First-principles data

r2SCAN meta-GGA predicts that Sr2Mg3In [P63/mmc] has a density of 3.37 g/cm^3, an energy relative to the most stable decomposition products of -2 meV per atom, a cohesion energy of 2.12 eV/atom and a Fermi-level density of states of 0.45 per eV per atom.
r2SCAN+rVV10 predicts that Tl2TeS3 [Pnma] (remark: without LO-TO splitting) has a highest phonon wavenumber at q = 0 (without LO–TO splitting) of 370 cm^-1. As measured, it has a highest zone-centre phonon of 342 cm⁻¹ (far-infrared spectroscopy).
r2SCAN meta-GGA predicts that Ca2Pb [Pnma] has a volume of 32.6 Å3/atom.
r2SCAN, of the electrons alone, at long wavelengths predicts that NaCaHF2 [R-3m] has a RI of 1.532 and a birefringence of 0.015.
r2SCAN meta-GGA predicts that Y3Pd2Si3 [Cmcm] has a net magnetic moment μ of 0.00 μ_B/atom.
r2SCAN+rVV10 with independent particles and HSE06's gap, where absorption reaches 1 per μm predicts that NaCdSb [Pnma] has a photon energy at α = 1 × 10⁴ cm⁻¹ of 0.90 eV.
r2SCAN+rVV10 gives Ca2BCF3 [P4/mbm] a density of 3.10 g/cm^3, an energy relative to the most stable decomposition products of 9 meV per atom and a cohesion energy of 5.92 eV/atom.
r2SCAN+rVV10 predicts that Te7O12F4 [P1] has a net magnetic moment μ of 0.00 μ_B/atom.